Calculated properties

* trigonal Cs3Bi2Cl9 [#150]: HSE06 hybrid DFT calculated widest band gap in the vicinity of the Fermi level 4.020 eV, calculated energy gap between occupied and unoccupied states 4.020 eV; vs experiment: Cs3Bi2Cl9 (Pnma): optical gap 3.28 eV (the energy of the exciton peak, at room temperature, by spectroscopic ellipsometry, on a single crystal)